Simulation summary

[DFT-PBEsol] Mg2Cd3S4Se in No. 44: hole effective mass (harmonic mean over directions) = 0.436 m_0, polycrystalline shear modulus in the Voigt-Reuss-Hill approximation = 17.04 GPa, Hill Young's modulus E_H = 46.52 GPa, ν_H = 0.365, longitudinal acoustic velocity (polycrystalline average) = 4.465 km s⁻¹
[B1WC] Ba4AsSbBr2 in No. 10: volume = 39 Å³ per atom
[DFT-PBEsol] BaCu2P2 in No. 129: lowest ω_opt(Γ) (< 0 if imaginary) = 77.47 cm⁻¹
[DFT-r2SCAN] ordered Mg0.75Zn0.25Se in No. 215: density = 3.724 g/cc, mean distance to the closest neighbouring atom = 2.512 angstrom, lattice parameter along the a axis = 5.872 angstrom, average distance from the Se site to its 4 nearest neighbors = 2.543 angstrom
[DFT-r2SCAN] Ti2SiGe3 in Amm2: volume = 16 Å³ per atom
[SevenNet-0 (machine-learned potential)] LaPdMnGe2 in No. 119: lowest ω_opt(Γ) (< 0 if imaginary) = 56.16 cm⁻¹
[DFT (LDA)] Na2SnGeCl6 in No. 146: volume = 25 Å³ per atom
[DFT (LDA)] In2AlPTe3 in No. 8: formation energy from the elements = -0.3 eV per atom
[r2SCAN-L] YLu3Al4 in No. 229: volume = 22 Å³ per atom
[DFT-r2SCAN] ordered Ga0.2Al0.8As in No. 8 (remark: doubtful): CBM effective mass = 0.33 m_0
[DFT-r2SCAN] GaAl3P2Bi2 in No. 160, (0001) biaxial strain, ε_∥ = +1.5%, ε_⊥ = 0: mean distance to the closest neighbouring atom = 2.507 angstrom, shortest Ga–neighbor distance in the first coordination shell = 2.535 angstrom, maximum first-shell bond length around gallium = 2.749 angstrom
[DFT (LDA)] RhCu2In in No. 119, lattice parameters set to RhZn2In values: calculated electronic band gap = 0.0 eV
[MS2] WCu4Al in No. 65: calculated electronic band gap = 0.0 eV
[DFT-HSE06] MgGeN2 in No. 166: calculated electronic band gap = 3.9 eV; vs observed: MgGeN2 (Pna21): band gap = 4.28 eV (film, optical transmittance)
[DFT-PBEsol] HgTiO3 in No. 148: formation energy from the elements = -2.0 eV per atom
[PBEsol+DMFT] YRh2B2C in No. 69: max. long-lived d moment (PM state) = 0.057 Bohr magnetons, highest instantaneous on-site magnetic moment of the d electrons = 1.226 Bohr magnetons, m*/m_band = 1.059